First-principles data

Within PBEsol, In2SSeTe [Cc] (remark: doubtful) is found to have a total (electronic + ionic) dielectric constant of 13.8.
Within PBEsol, CsK2O8P2Sc [P-3m1] (+2.4% uniaxial strain along [11-20]) is found to have a total (electronic + ionic) dielectric constant of 11.0.
α-B [R-3m] (-1.2% biaxial strain in the (0001) plane) was studied in PBEsol, where its total (electronic + ionic) dielectric constant equals 9.7. In the lab, unstrained B (β-rhombohedral, R-3m) shows a static permittivity of 10.6 (DC).
Within PBEsol, H6RuSr2 [Fm-3m] (+1% biaxial strain in the (001) plane) is found to have a total (electronic + ionic) dielectric constant of 10.9.
Within r2SCAN, CsIrSe2 [P63/mmc] (on the lattice of CsIrS2) is found to have a total (electronic + ionic) dielectric constant of 10.7.
I6LaNa2Rb [R3] was studied in PBEsol, where its total (electronic + ionic) dielectric constant equals 7.0.
LaO4P [I41/a] (on the lattice of LaAsO4) was studied in PBEsol, where its total (electronic + ionic) dielectric constant equals 25.1. As measured, unstrained LaO4P (P21/c) has a static permittivity of 11.1 (ceramic, microwave frequency).
Within PBEsol, O2SSeSnSr2 [Cm] (-1% biaxial strain in the (100) plane) is found to have a total (electronic + ionic) dielectric constant of 16.7.
ScLiS2 [P3m1] was studied in r2SCAN, where its total (electronic + ionic) dielectric constant equals 13.3.
ordered Si0.5Ge0.5O2 [C2/c] was studied in r2SCAN, where its total (electronic + ionic) dielectric constant equals 6.3.
NiO6SrTe [P312] (+2.4% biaxial strain in the (0001) plane) was studied in r2SCAN, where its total (electronic + ionic) dielectric constant equals 10.5.
Within PBEsol, Y6MoO12 [R-3] (+3% uniaxial strain along [11-20], other dimensions held) is found to have a total (electronic + ionic) dielectric constant of 37.9.
Within r2SCAN, trirutile-type MgO6Ta2 (+3% biaxial strain in the (001) plane, other dimensions held) is found to have a total (electronic + ionic) dielectric constant of 41.8. In experiments on unstrained MgO6Ta2 (P42/mnm), the static permittivity is 28 (ceramic, 298 K).
FrKBr2 [R-3m] was studied in r2SCAN+D3(BJ), where its total (electronic + ionic) dielectric constant equals 5.1.
LaO4Ta [I41/a] was studied in r2SCAN, where its total (electronic + ionic) dielectric constant equals 15.7. When LaO4Ta (monoclinic P21/c) is measured, the static permittivity is 21.2 (ceramic, 300 K, infrared reflectivity fit).
Within r2SCAN, BrLi2LuO6 [R-3] (at 8 GPa) is found to have a total (electronic + ionic) dielectric constant of 13.0.
Within r2SCAN, AsH4P3Ra4 [R3m] (remark: doubtful) is found to have a total (electronic + ionic) dielectric constant of 13.9.
Within SG4, AgCsSe [P4/nmm] (remark: doubtful) is found to have a total (electronic + ionic) dielectric constant of 12.6.
Within PBEsol, NNbO2Sr [P4mm] (+1.5% shear strain between [100] and [001]) is found to have a total (electronic + ionic) dielectric constant of 34.6.
IKO3 [Pmn21] was studied in r2SCAN, where its total (electronic + ionic) dielectric constant equals 10.5. Measurements on IKO3 (P1) find a static permittivity of 16.85 (298 K, at 2 MHz).
rhombohedral AlLaO3 [R-3c] was studied in PBEsol, where its total (electronic + ionic) dielectric constant equals 27.0. In experiments on it, the static permittivity is 23 (perovskite).
Within PBEsol, Rb2PdF6 [P-3m1] is found to have a total (electronic + ionic) dielectric constant of 6.8.
Ca4Po3Te [Pm-3m] (+3.6% biaxial strain in the (001) plane) was studied in PBEsol, where its total (electronic + ionic) dielectric constant equals 16.0.
BCl2CsO3Zn2 [R32] was studied in r2SCAN+D3(BJ), where its total (electronic + ionic) dielectric constant equals 4.7.
Ga2MgN4Si [I-42m] (at 6 GPa) was studied in PBEsol, where its total (electronic + ionic) dielectric constant equals 9.2.
CsMgAuSe2 [Cmme] was studied in PBEsol, where its total (electronic + ionic) dielectric constant equals 10.3.
CuOSSc [P4/nmm] (at 5 GPa) was studied in PBEsol, where its total (electronic + ionic) dielectric constant equals 26.5.
Within LDA, AsCu3K2PRb [R3m] (remark: doubtful) is found to have a total (electronic + ionic) dielectric constant of 12.1.
Within r2SCAN, MgCd5S4Se2 [Cm] is found to have a total (electronic + ionic) dielectric constant of 8.7.
Within r2SCAN, CdIn2SSe2Te [P1] is found to have a total (electronic + ionic) dielectric constant of 10.2.
ordered Sr0.25Ca0.75Te0.5S0.5 [Cmmm] (-1.5% biaxial strain in the (001) plane) was studied in PBEsol, where its total (electronic + ionic) dielectric constant equals 20.8.
SrLa2Te2F4 [I4/mmm] was studied in PBEsol (remark: doubtful), where its total (electronic + ionic) dielectric constant equals 16.4.